compound & symmetry & system & observed & theory & remark & result \\
\hline
GaAl2InO6 & #146 & - & - & GGA-PBEsol & without LO-TO splitting & highest-frequency Γ mode without LO–TO splitting 678 cm-1 \\
Mg4SnSe4Te & R3m & - & - & GGA-PBE & - & direction-averaged hole mass m_h (harmonic mean) 0.597 m₀ \\
Pb2FeTaO6 (lead iron tantalate) & #225 & treated as non-magnetic & - & optB86b-vdW+U & doubtful: it includes the strain energy of another functional's geometry & total energy with respect to the ferromagnetically initialised solution 2158 meV per Fe atom \\
NiFe & Pm-3m & - & - & EAM (force field) & doubtful: the cell is unstable against strain in DFT & arithmetic mean of the Voigt and Reuss shear moduli 40.91 GPa; polycrystalline Young's modulus (Hill) 111.1 GPa; elastic stiffness coefficient c11 139.8 GPa; elastic stiffness coefficient c12 125.2 GPa; elastic stiffness coefficient c44 103.9 GPa; Poisson's ratio (Voigt–Reuss–Hill average) 0.358 \\
Li18Si3Ge5 & P3m1 & - & - & PET-OMat-S (machine-learned potential) & - & heat of formation -0.3 eV per atom \\
SnAuZnLi & #216 & - & - & r²SCAN+rVV10 & - & N(E) within ~0.2 eV of E_F 0.214 states/eV per atom; average electron speed at the Fermi level 11.33 10⁵ m/s \\
LiBO2 & P21/c & -1% biaxial strain in the (001) plane & - & r²SCAN & - & direction-averaged hole mass m_h (harmonic mean) 2.111 m₀ \\
PtHfSe4 & #10 & under biaxial strain of -2% in the (100) plane & - & PBE+D3(BJ) & - & lattice parameter along the a axis 6.000 Å; lattice constant b 3.666 Å; cell parameter along the c axis 5.977 Å; density 8.716 g/cm³; average nearest-neighbor distance 2.570 Å; distance from selenium to the closest atom in its first coordination shell 2.538 Å \\
wurtzite SiGe & - & - & Si0.5Ge0.5 (alloy, amorphous): optical gap = 1.43 eV (film, hydrogenated a-Si,Ge:H, about 50 at.% Ge, magnetron sputtered, Tauc plot) & HSE06@PBE & - & calculated bandgap energy 1.0 eV \\
CsSbF6 (cesium hexafluoroantimonate) & #148 & - & - & GGA-PBEsol & doubtful; without LO-TO splitting & highest-frequency Γ mode without LO–TO splitting 583 cm-1 \\
Sn2NaCsCl6 & #123 & - & - & GGA-PBEsol & - & heat of formation -1.3 eV per atom \\
HfTi2BaO6 & #155 & same cell size and shape as BaSc2HfO6 & - & GGA-PBEsol & - & calculated bandgap energy 0.0 eV \\
Rh3LuB & #221 & - & - & GGA-PBEsol & - & calculated bandgap energy 0.0 eV \\
zinc-blende cadmium sulfide & #216 & P = 2 GPa & CdS (F-43m) at ambient pressure: volume = 24.81 Å³/atom (diffraction) & Stillinger-Weber (force field) & - & average volume per atom 24 Å3/atom \\
Li2CrO4 (lithium chromate) & #63 & - & Li2CrO4 (R-3): volume = 12.68 Å³/atom (diffraction) & GGA-PBEsol & - & average volume per atom 11 Å3/atom \\
GaAlSc2O6 & #8 & P = 4 GPa & - & GGA-PBEsol & - & lattice parameter along the a axis 11.59 Å; lattice constant b 3.027 Å; cell parameter along the c axis 6.328 Å; density 4.413 g/cm³; average nearest-neighbor distance 1.909 Å; distance from scandium to the closest atom in its first coordination shell 1.935 Å \\
CuCs2SbF6 & #123 & - & - & SevenNet-0 (machine-learned potential) & - & elastic stiffness coefficient c44 11.50 GPa; Poisson's ratio (Voigt–Reuss–Hill average) 0.293; polycrystalline longitudinal sound velocity 3.333 km s⁻¹; shear sound speed (polycrystalline) 1.803 km s⁻¹; elastic Debye temperature θ_D 217.7 K \\
TiWSe2Te2 & #187 & - & - & rev-vdW-DF2 & - & heat of formation -0.5 eV per atom \\
KAlMo2O8 & P-3m1 & at 1.5 GPa & - & PET-OMAD-S (machine-learned potential) & - & average volume per atom 15 Å3/atom \\
AlIr3 & #164 & - & - & GGA-PBE & - & calculated bandgap energy 0.0 eV \\
In2PAs & #160 & - & - & GGA-PBE & - & bulk modulus K 54 GPa \\
15R-ZnS & R3m & +0.5% uniaxial strain along [1-100] & - & GGA-PBE & - & mean ε_trans -0.142 % \\
Y2SSe2 & #187 & under biaxial strain of -1% in the (0001) plane & - & PET-OMat-S (machine-learned potential) & - & average volume per atom 30 Å3/atom \\
beta-indium monoselenide & - & P = 2 GPa & InSe (P63/mmc) at ambient pressure: band gap = 1.34 eV (12 K, photoluminescence) & GW (G₀W₀@PBE) & - & calculated bandgap energy 1.1 eV \\